First-principles data

Formula & Space group & Case & Functional & Remark & Result & measured \\
\hline
BiF$_{5}$Ni & C2/c & ↑↑↓↓ spin order & DFT (PBEsol) & - & highest spin magnetic moment among all atomic sites 1.648 μ_B; ΔE with respect to the FM-start solution -21.65 meV per Ni atom & - \\
NiAlCl6 & C2/m, No. 12 & ε_biax = +3% in the (100) plane & HSEsol & - & highest spin magnetic moment among all atomic sites 0.975 μ_B & - \\
Ga$_{3}$Pu & Pm-3m & - & DFT-LDA & doubtful: the result may have an error that comes from the set-up or the analysis & highest spin magnetic moment among all atomic sites 4.736 μ_B & - \\
orthorhombic perovskite GaNdO$_{3}$ & - & biaxially strained by +2% in the (001) plane & DFT (PBEsol) & - & highest spin magnetic moment among all atomic sites 2.831 μ_B; E$_{strained}$ − E$_{unstrained}$ 6.672 meV per atom; direction-averaged in-plane stress σ$_{ip}$ (positive for tension) 4.822 GPa & unstrained GaNdO3 (Pnma): ordered moment 1.1 μB (for Nd, powder neutron diffraction) \\